DFT results

orthorhombic Co3NiSi8 [No. 65], neutral Ni antisite on the Co site (site 2 of 2), 24-atom simulation cell, with respect to the elemental phases
functional: PBEsol
formation energy: 0.17 eV

ruthenium, (10-10) thin film, ca. 9 Å thick, outermost ruthenium exchanged for cobalt
functional: PBEsol
density of states within about 0.2 eV of the Fermi level: 1.245 states/eV per atom
spin polarisation near the Fermi level: 1.53 %
largest spin moment on one atom: 1.290 μB

trigonal WSiGe (0001) surface [No. 153], 4.5 Å slab
functional: r²SCAN
remark: doubtful: this method may have relaxed the cell to another structure than the given one
surface energy: 1.80 J/m²

rhombohedral GaAlO3 [No. 155], neutral vacancy on the Ga sublattice, 40-atom host supercell
functional: PBE
calculated widest gap near the Fermi level: 3.403 eV
calculated gap between filled and empty levels: 0.000 eV
lab value: GaAlO3 (alloy, R-3c): band gap = 6.45 eV (film, XPS energy-loss onset)

La2GaAl2As [Imm2]
functional: PBEsol
density of states within about 0.2 eV of the Fermi level: 0.240 states/eV per atom

monoclinic Hf3Zr2S9Se [No. 8], S-site As (site 4 of 9), on 1 of 18 sublattice sites
functional: MACE-MPA-0+D3(BJ) (machine-learned potential)
substitution energy: 2.41 eV

trigonal TaNbCN [No. 156]
functional: PET-OMat-S (machine-learned potential)
elastic constant C44: 152.7 GPa

CdZnTe2 [P3m1], (11-20) surface, 9.0 Å film
functional: PBE+D3(BJ)
remark: doubtful: it includes the strain energy of another functional's geometry
surface energy: 0.38 J/m²

monoclinic Mg2ZnO3 [No. 11]
functional: vdW-DF
calculated band gap: 2.92 eV

Sb4Se5S [Pmn21]
functional: MACE-MPA-0+D3(BJ) (machine-learned potential)
volume: 27.0 Å³ per atom

hexagonal tungsten mononitride (10-10) surface [No. 194], 4.9 Å slab
functional: PBEsol
mean distance to the nearest neighbour: 2.105 Å
distance between the film's outermost nuclei: 3.691 Å
shortest distance between two atoms: 2.105 Å

Sc2GaN3 [Immm], C substituting for N (site 1 of 2), 1 in 15
functional: PW91
remark: doubtful: it includes the strain energy of another functional's geometry
substitution energy: 3.81 eV

CaF2-type cobalt disilicide, Si-site Bi, on 1 of 16 sublattice sites
functional: PET-OMat-S (machine-learned potential)
substitution energy: 2.98 eV

monoclinic InGa2AlO6 [No. 8], neutral vacancy on the O sublattice (next to 1 Ga and 2 In), 30-atom simulation cell, with respect to the elemental phases
functional: SCAN
remark: doubtful: it includes the strain energy of another functional's geometry
formation energy: 2.18 eV

tetragonal FePt2Hg [No. 123]
functional: SevenNet-0 (machine-learned potential)
bulk modulus: 131 GPa

monoclinic Nb2As3P [No. 8]
functional: PET-OMAD-S (machine-learned potential)
bulk modulus: 129 GPa